First-principles data

hexagonal CuSe | optB86b-vdW | near-Fermi-level density of states (DOS, window half-width ≈ 0.4 eV) 0.336 states/eV per atom
YScAl2O6 (P-3m1, #164) | PBE | calculated direct gap Eg,dir 4.122 eV
Sr2HfZrO6 (P21/c) | LDA | electron effective mass 0.64 m_e
AlCl3 (C2/m, #12), at a pressure of 1 GPa | PBE+D3(BJ) | longest Al–X distance (X = first-shell neighbor) 2.322 angstrom | volume change -4.596 %
Pb2GeSiO8 (Cmm2, #35) | PBEsol | heat of formation -1.45 eV per atom
ordered Mg0.4Zn0.6O (R-3m, #166), -1% uniaxial deformation along [11-20] | rigid-ion Morse (force field) | strain-induced change in total energy 0.814 meV per atom | uniaxial stress σ (positive in tension) -2.842 GPa
cristobalite-type BPO4 (I-4, #82), (001) biaxial strain, ε = +1.5% | r2SCAN | calculated direct gap Eg,dir 8.323 eV
GeSe2 (Fdd2), +0.75% biaxial strain in the (001) plane | r2SCAN (remark: doubtful) | hole conductivity effective mass (directional harmonic mean) 2.970 m_e
anatase-type ZrO2 (I41/amd), +2% biaxial strain in the (001) plane, other dimensions held | SevenNet-0 (machine-learned potential) | strain-induced change in total energy 13.74 meV per atom | average of the two in-plane principal stresses (tension taken as positive) 7.023 GPa
PtPdSi (Pm, #6), (001) biaxial strain, ε = +2.25% | SevenNet-l3i5 (machine-learned potential) | average volume per atom 14.9 Å3/atom
rutile TiO2 (P42/mnm) | PBEsol | ε∞ (isotropic average) 7.960 [measured: electronic permittivity = 7.3 (rutile, square of refractive index)]
V6AlAs (Pm-3, #200) | PBEsol | near-Fermi-level density of states (DOS, window half-width ≈ 0.2 eV) 1.464 states/eV per atom
ordered Ge0.25Si0.75O2 (P312, #149), P312-ordered, unlike-pair fraction 38% | PBEsol | heat of formation -2.56 eV per atom
CuAu-ordered CuInSe2 | HSEsol | calculated direct gap Eg,dir 0.595 eV [measured: CuInSe2 (chalcopyrite, I-42d): band gap = 1.05 eV (direct)]
hexagonal-diamond Ge, (0001) in-plane biaxial strain of +2.4%, no out-of-plane cell relaxation | PBEsol (remark: without LO-TO splitting) | highest-frequency Γ mode without LO–TO splitting 282 cm⁻¹ [measured: unstrained Ge (4-layer polytype, P63/mmc): highest zone-centre phonon = 299 cm⁻¹ (powder, Raman)]
SiO2 (Ima2, #46), (001) biaxial strain, ε = +0.8% | PBE | electron effective mass 1.14 m_e [measured: SiO2 (amorphous): electron mass = 0.5 m_e (film, tunnelling effective mass, thermally grown thin oxide, Fowler-Nordheim tunnelling)]